Calculated properties

DFT (PBEsol) run on Ni3Co3Fe2 (space group Pmmm), +4.5% biaxial (001) strain at constant perpendicular cell length (remark: doubtful) finished: E(ε) − E(0) = 57.24 meV atom⁻¹
PW91 run on Sn2SSe (space group Pmm2) finished: calculated VBM–CBM gap = 0.0 eV
EAM (force field) run on Mo4TaTi (space group P2/m), (001) biaxial strain, ε = -0.75% finished: volume = 16 A^3/atom
mBJ run on Zn2Hg2CdS5 (space group Imm2), +1.5% biaxial (010) strain at constant perpendicular cell length finished: conduction-band effective mass = 0.23 m_e
DFT (PBE) run on Si2GeN4 (space group P21/m), uniaxial [010] strain of +1% finished: m_h* (harmonic average over directions) = 1.064 m_e
DFT (PBE) run on Ti3N2O3 (space group Cm), (010) biaxial strain, ε = -1% finished: E(ε) − E(0) = 2.252 meV atom⁻¹, mean in-plane stress (negative in compression) = -2.925 GPa
PET-MAD-S 1.6 (machine-learned potential) run on InGaAlSb3 (space group Imm2), -1% uniaxial strain along [001] finished: E(ε) − E(0) = 0.427 meV atom⁻¹, uniaxial stress (tension positive) = -0.434 GPa
DFT (PBE) run on In6Ni7La (space group Ibam) finished: unit-cell parameter a = 8.050 Å, b-axis length = 9.411 Å, c = 12.61 Å
DFT (PBEsol) run on Ti4Cu3CaO12 (space group Im-3), (111) biaxial strain, ε = -0.75% finished: DOS within ~0.4 eV of E_F = 0.167 states/eV per atom, degree of spin polarisation around E_F = 2.70 %, largest on-site spin moment = 0.535 Bohr magnetons, E(ε) − E(0) = 1.479 meV atom⁻¹, mean in-plane stress (negative in compression) = -2.841 GPa; vs measured: unstrained Ti4Cu3CaO12 (Im-3): ordered moment 0.796 μB (for Cu, 2 K, four-circle neutron diffraction)
WC run on Mg2SnGeO6 (space group R3) finished: calculated E_g (direct) = 3.293 eV
DFT (PBE) run on Sc2CN (space group R-3m) finished: lowest zone-center optical phonon frequency (negative if imaginary) = 210.9 1/cm
DFT (LDA) run on TiO2 (space group P42/nmc) finished: volume = 9 A^3/atom; vs measured: TiO2 (P42/mnm): volume 10.39 Å³/atom (300 K, diffraction)